DFT results

Al$_2$AsGaInSb$_3$ (Pm, no. 6), (001) in-plane biaxial strain of +2% / DFT (r2SCAN) / lattice parameter a: 7.271 Å / b: 4.423 Å / lattice parameter c: 7.418 Å / ρ: 4.724 g/cm³ / ⟨d$_{NN}$⟩: 2.626 Å / min. Ga–1NN distance: 2.622 Å
CaSb$_2$Sc (I4/mmm, no. 139), (001) in-plane biaxial strain of +2.4% / DFT (r2SCAN) / lattice parameter a: 4.625 Å / lattice parameter c: 22.13 Å / ρ: 4.611 g/cm³ / ⟨d$_{NN}$⟩: 3.088 Å / min. Sc–1NN distance: 2.901 Å / largest Sc–ligand distance in the first coordination shell: 3.270 Å
Al$_3$B$_2$Sb$_5$ (I-4m2, no. 119), (001) in-plane biaxial strain of -1.5% / hybrid DFT (HSE06) / lattice parameter a: 3.999 Å / lattice parameter c: 29.94 Å / ρ: 4.935 g/cm³ / ⟨d$_{NN}$⟩: 2.475 Å / min. B–1NN distance: 2.350 Å / largest B–ligand distance in the first coordination shell: 2.361 Å
FeGa$_5$Ta (P4/mmm, no. 123), (001) in-plane biaxial strain of -1.5% / DFT (r2SCAN) / lattice parameter a: 3.977 Å / lattice parameter c: 6.604 Å / ρ: 9.306 g/cm³ / ⟨d$_{NN}$⟩: 2.503 Å / min. Ta–1NN distance: 2.812 Å / largest Ta–ligand distance in the first coordination shell: 2.817 Å
F$_6$NiPt (R-3, no. 148) / DFT (PBEsol) / lattice parameter a: 4.913 Å / lattice parameter c: 13.56 Å / ρ: 6.461 g/cm³ / ⟨d$_{NN}$⟩: 1.954 Å; vs measured: a = 4.93, c = 13.68 Å (diffraction), density = 6.35 g/cm³ (LiSbF6 type, powder)
murdochite-type Cu$_6$O$_8$Pb, at p = 6 GPa / DFT (r2SCAN) / lattice parameter a: 9.127 Å / ρ: 6.260 g/cm³ / ⟨d$_{NN}$⟩: 1.922 Å / ⟨d$_{NN}$⟩ (Pb site, 8-fold coordination): 2.278 Å; vs measured: Cu6O8Pb (murdochite, Fm-3m) at ambient pressure: a = 9.21 Å, density = 6.1 g/cm³ (calculated from unit cell, X-ray)
Pb4CdS5 (I4) / hybrid DFT (HSE06) / lattice parameter a: 9.260 Å / lattice parameter c: 5.957 Å / ρ: 7.161 g/cm³ / ⟨d$_{NN}$⟩: 2.771 Å
beta-NOTa (P2$_1$/c, no. 14) / hybrid DFT (HSE06) / lattice parameter a: 4.966 Å / b: 5.027 Å / lattice parameter c: 5.170 Å / ρ: 11.01 g/cm³ / ⟨d$_{NN}$⟩: 2.022 Å / conventional unit cell angle β: 99.72 degrees; vs measured: a = 4.967, b = 5.035, c = 5.183 Å (baddeleyite (monoclinic), 300 K, powder XRD, on the paper's own axes)
β-tellurium trioxide, uniaxial strain ∥ [0001]: -1.6% / hybrid DFT (HSE06) / lattice parameter a: 4.995 Å / lattice parameter c: 12.80 Å / ρ: 6.327 g/cm³ / ⟨d$_{NN}$⟩: 1.902 Å / min. Te–1NN distance: 1.902 Å / largest Te–ligand distance in the first coordination shell: 1.902 Å; vs measured: unstrained TeO3 (R-3c): a = 4.908, c = 13.061 Å (diffraction), density = 5.07 g/cm³
O$_{17}$Ti$_9$ (P-1, no. 2), (010) in-plane biaxial strain of +2% / DFT (r2SCAN) / lattice parameter a: 5.627 Å / b: 7.070 Å / lattice parameter c: 15.03 Å / ρ: 4.175 g/cm³ / ⟨d$_{NN}$⟩: 1.905 Å / min. O–1NN distance: 1.836 Å; vs measured: O17Ti9 (P-1): a = 5.524 Å (X-ray diffraction, on the paper's own axes)
orthorhombic iodine / rev-vdW-DF2 / lattice parameter a: 7.331 Å / b: 4.514 Å / lattice parameter c: 9.705 Å / ρ: 5.249 g/cm³ / ⟨d$_{NN}$⟩: 2.832 Å; vs measured: a = 7.265, c = 9.791 Å (on the paper's own axes), density = 4.93 g/cm³ (orthorhombic, 293 K)
NbNi$_2$TiZn$_2$ (P-3m1, no. 164), (0001) in-plane biaxial strain of +1.5% / DFT (r2SCAN) / lattice parameter a: 4.318 Å / lattice parameter c: 5.088 Å / ρ: 7.862 g/cm³ / ⟨d$_{NN}$⟩: 2.511 Å / min. Zn–1NN distance: 2.494 Å / largest Zn–ligand distance in the first coordination shell: 2.819 Å